Calculated properties

| crystal | space group | case | functional | remark | result | experiment |
|---|---|---|---|---|---|---|
| Co2FeTa | Fm-3m | - | r²SCAN | - | theoretical density 11.35 g/cc; formation energy ΔE_cp relative to the most competing phases 58 meV per atom; cohesion energy 5.67 eV per atom; electronic density of states at the Fermi level N(E_F) 0.46 per eV per atom | - |
| CsMnFeSe3 | Ama2 | - | r2SCAN+rVV10 | - | V/N 28.3 A^3/atom | - |
| Gd2Cs3Cl9 | P-3m1 | - | r2SCAN+rVV10 | - | V/N 32.2 A^3/atom | - |
| GaBeRu2NdGe | P4mm | - | GGA-PBE | - | formation energy from the elements -0.47 eV per atom | - |
| Mn3Rh | Immm | - | r²SCAN | - | highest magnetic moment on any atom 3.77 μB; volume magnetization μ_0M 0.00 T; absolute spin polarisation at the Fermi level 0.0 %; energy gain of the FM state over the most stable alternative spin configuration -236 meV per magnetic atom | Mn3Rh (Pm-3m): ordered moment = 3.6 μB (for Mn, 77 K, neutron powder diffraction) |
| LiTiOF3 | Cc | - | r²SCAN | - | magnetization M 0.00 μ_B/atom | - |
| AuSbTe | C2/m | - | GGA-PBEsol | - | magnetization M 0.00 μ_B/atom | - |
| hexagonal sodium phosphide | P63/mmc | - | LAK | - | formation energy from the elements -0.47 eV per atom | formation enthalpy = -0.347 eV/atom (Na3As type) |
| Ta2Hf2Mg3S8 | Cm | - | HSE | - | computed bandgap energy 0.66 eV | - |
| AlZnLuGe2 | P-3m1 | - | r²SCAN | - | magnetization M 0.00 μ_B/atom | - |
| Pt2BiTeBr2 | Pmmm | - | r2SCAN+rVV10 | - | V/N 27.6 A^3/atom | - |
| BeCN2 | I-4m2 | compare: structure | GGA-PBE | - | electronic band gap at the PBE level 3.68 eV | - |
| MoUB4 | Cmmm | - | r²SCAN | - | theoretical density 9.89 g/cc; formation energy ΔE_cp relative to the most competing phases 3 meV per atom; electronic density of states at the Fermi level N(E_F) 0.44 per eV per atom | - |
| GaLiK2As2 | Ibam | - | r²SCAN | - | high-frequency dielectric constant ε_∞ (r2SCAN) 6.65 | - |
| Mn3Tl2Se4 | C222 | - | r2SCAN+rVV10 | - | theoretical density 6.46 g/cc; formation energy ΔE_cp relative to the most competing phases 7 meV per atom; cohesion energy 3.64 eV per atom | - |
| Li2MnTeO6 | P-31c | - | r2SCAN+U | - | highest magnetic moment on any atom 2.59 μB; volume magnetization μ_0M 0.00 T; energy gain of the FM state over the most stable alternative spin configuration -3 meV per magnetic atom | - |
| Na2GeP2Se6 | C2/m | - | r2SCAN+rVV10 | - | formation energy from the elements -0.43 eV per atom | - |
| HfMn3Rh4 | P4/mmm | - | r²SCAN | - | highest magnetic moment on any atom 3.96 μB; volume magnetization μ_0M 1.34 T; absolute spin polarisation at the Fermi level 50 %; energy gain of the FM state over the most stable alternative spin configuration 24 meV per magnetic atom | - |
| copper(II) arsenate | P-1 | - | r²SCAN | - | formation energy from the elements -1.08 eV per atom | Cu3(AsO4)2 (P21/c): formation enthalpy = -1522.6 kJ/mol, or -1.2139 eV/atom (298 K) |
| BiPa4Te3 | Im-3m | - | GGA-PBEsol | - | computed bandgap energy 0.00 eV | - |
| CuCaTeI | P3m1 | - | r²SCAN | - | formation energy from the elements -1.13 eV per atom | - |
| Pb3Rb4P4S15 | P1 | - | r²SCAN | - | computed bandgap energy 2.17 eV | - |
| hcp gallium | - | - | r²SCAN | - | magnetization M 0.00 μ_B/atom | - |
| Al12Ta2Ti3Si3 | I4/mmm | - | GGA-PBE | - | B_0 122 GPa | - |
| Li2Ni3RuO8 | Cm | - | r2SCAN+U | - | theoretical density 5.05 g/cc; formation energy ΔE_cp relative to the most competing phases 72 meV per atom | - |
| Hf2YbSrO6 | Pmc21 | - | r²SCAN | - | theoretical density 8.99 g/cc; formation energy ΔE_cp relative to the most competing phases 12 meV per atom; cohesion energy 6.98 eV per atom | - |
| FeCs2SiO4 | Pc | - | r2SCAN+U | - | highest magnetic moment on any atom 3.34 μB; volume magnetization μ_0M 0.00 T; energy gain of the FM state over the most stable alternative spin configuration -2 meV per magnetic atom | - |
| TiAuS2 | R-3m | - | r²SCAN | - | B_0 91 GPa | - |
| Mn2SbTe | P-6m2 | - | r²SCAN | the magnetic order is undecided | magnetization M 0.00 μ_B/atom | - |
| TaMgLaCaO6 | Pc | - | r²SCAN | - | formation energy from the elements -3.40 eV per atom | - |
| EuRh3B2 | P6/mmm | - | GGA-PBE | - | magnetization M 1.15 μ_B/atom | EuRh3B2 (phase not stated): saturation moment per atom = 0.0933 μB (ground state) |
| Sn5Cu4K4Sb7 | R3m | - | r²SCAN | - | magnetization M 0.00 μ_B/atom | - |